Simulation summary

Q: What does PBE0 give for eta-AuSn4 (Ccce, #68)?
A: The enthalpy of formation is 0.01 eV atom⁻¹.
Experiment gives AuSn4 (phase not stated) a formation enthalpy of -9.25 kcal/mol (298.15 K).

Q: What does PET-OMat (a learned potential that was trained on PBE), at its own relaxed structure and not DFT's give for monoclinic gold(III) chloride (P2_1/c, #14)?
A: The enthalpy of formation is -0.28 eV atom⁻¹.
In the lab, it shows a formation enthalpy of -0.306 eV/atom (298 K).

Q: What does BLYP give for orthorhombic trinickel boride (Pnma, #62)?
A: The enthalpy of formation is -0.19 eV atom⁻¹.
In the lab, it shows a formation enthalpy of -88.9 kJ/mol (orthorhombic, 298 K).

Task: estimate the RPBE result for monoclinic Ca5(BO3)3F (Cm, #8).
Answer: enthalpy of formation -2.85 eV atom⁻¹

Task: estimate the LAK result for orthorhombic neodymium gallate (Pnma, #62).
Answer: enthalpy of formation -2.93 eV atom⁻¹

Task: estimate the vdW-DF2 result for ThRh3 (Pm-3m).
Answer: enthalpy of formation -0.77 eV atom⁻¹
Experimentally, it has a formation enthalpy of -241 kJ/mol (high-temperature direct synthesis calorimetry).

Task: estimate the LDA result for hexagonal tungsten carbide (P-6m2, #187).
Answer: enthalpy of formation -0.25 eV atom⁻¹
Experiment gives it a formation enthalpy of -38 kJ/mol (298 K).

Q: What does r2SCAN+U, corrected for spin-orbit coupling give for CuHg(SeO3)2 (P21/c)?
A: The enthalpy of formation is -0.83 eV atom⁻¹.